First-principles data

SOGGA11 gives Si7Ge2Sn5 [R3m] (at 4 GPa) a volume of 24.0 A^3/atom.
DFT-HSE06 gives cubic Be3HgSe4 [P-43m] a computed E_g^dir of 2.646 eV, a harmonic average of the effective mass of holes over crystal directions of 0.373 m_0, an isotropic shear modulus μ (Hill approximation) of 36.63 GPa, an E_Hill of 93.91 GPa, an elastic stiffness constant C11 of 108.8 GPa and an elastic stiffness constant C12 of 53.25 GPa.
OFR2 gives tetragonal Co2PtNi [P4/mmm] (-1.6% biaxial strain parallel to (001)) a magnetic moment of 1.15 μB per atom.
DFT-PBEsol predicts that tetragonal FeIrO4 [I4_1md] has a unit-cell parameter a of 6.189 Å, a lattice constant c of 5.998 Å, a ρ of 9.022 g cm⁻³ and a mean nearest-neighbour (NN) spacing of 1.882 Å.
DFT-HSE06 predicts that tetragonal Hg2Be5S7 [I-4m2] has an E_form of -0.85 eV per atom.
PBEsol+U predicts that trigonal MgIn2S3 [P-3m1] (with the lattice vectors of MgY2S3) has an electronic density of states near the Fermi level (within about 0.2 eV) of 0.367 states/eV per atom.
DFT-PBEsol predicts that MoSbF6 [R-3] has an E_form of -2.18 eV per atom.
HISS+SOC predicts that rhombohedral LaYSbBi [R3m] (+2% [11-20] uniaxial strain, lateral dimensions fixed) has an electronic density of states near the Fermi level (within about 0.2 eV) of 0.103 states/eV per atom.
MS2 gives trigonal Au2In2Sn [P-3m1] (remark: doubtful: the k-mesh, or the interpolation on it, may be too coarse) an electronic density of states near the Fermi level (within about 0.2 eV) of 0.389 states/eV per atom.
DFT-PBEsol predicts that monoclinic ScAlO3 [P2_1/m] has a lowest optical phonon frequency at Γ (imaginary shown as negative) of 121.7 cm-1, a mean high-frequency relative permittivity of 3.567 and a polarization-averaged long-wavelength refractive index of 1.889.
DFT-r2SCAN predicts that rhombohedral ordered Ge1.5Si1.5N4 [R3] (uniaxially strained by -1.5% along [0001]) has a harmonic average of the effective mass of holes over crystal directions of 1.372 m_0, an E(ε) − E(0) of 3.332 meV atom⁻¹ and a tension-positive uniaxial stress of -6.810 GPa.
DFT-r2SCAN predicts that tetragonal LiCa2RuO6 [I4/m] has a volume of 11.0 A^3/atom.
rVV10 predicts that triclinic C18H4Cl4As4S4 [P-1] (uniaxially strained by -3% along [001]) (remark: doubtful) has a harmonic average of the effective mass of holes over crystal directions of 2.461 m_0.
DFT (LDA) predicts that cubic antiperovskite Ca3GeO [Pm-3m] has a reflectance R at λ = 589 nm of 38.47 %, a n at 589 nm of 3.295, an extinction coefficient k at 589 nm of 1.725, a n at 193 nm of 0.948 and an extinction coefficient k at 193 nm of 1.662.
DFT-r2SCAN gives Cr7Sn [I4/mmm] (remark: doubtful) an E_form of 0.09 eV per atom.
DFT-r2SCAN gives HfPdSi [Pnma] (+3% biaxial strain in the (001) plane) an E(ε) − E(0) of 27.46 meV atom⁻¹ and an average of the two in-plane principal stresses (tension taken as positive) of 8.742 GPa.
rMS-RPBEl predicts that cubic PtIn7 [Fm-3m] (remark: doubtful: it includes the strain energy of another functional's geometry) has an E_form of 0.05 eV per atom.
DFT (LDA) predicts that AlInSe3 [R3m] has a computed E_gap of 0.99 eV.
DFT-r2SCAN gives 2Ha-TaSe2 (uniaxially strained by -3% along [11-20]) a computed E_gap of 0.00 eV. As measured, unstrained TaSe2 (P63/mmc) has a band gap of 0 eV (a metal, no gap).
DFT (LDA) gives monoclinic MgSn2I6 [C2/m] a computed E_gap of 2.06 eV.
MACE-MPA-0 (machine-learned potential) gives Fe2Co9Pd [P3m1] a lowest optical phonon frequency at Γ (imaginary shown as negative) of 29.53 cm-1.
N12 gives hexagonal NpBr3 [P6_3/m] a highest spin magnetic moment among all atomic sites of 3.966 Bohr magnetons.
HSE06+D3 predicts that monoclinic C18H10F2N2 [P2_1/c] (remark: doubtful) has a harmonic average of the effective mass of holes over crystal directions of 6.225 m_0.
DFT-PBEsol gives hexagonal CsCuSe [P6_3/mmc] a harmonic average of the effective mass of holes over crystal directions of 0.144 m_0, an isotropic shear modulus μ (Hill approximation) of 22.37 GPa, an E_Hill of 56.25 GPa, an elastic stiffness constant C12 of 33.96 GPa and an elastic stiffness constant C13 of 14.80 GPa.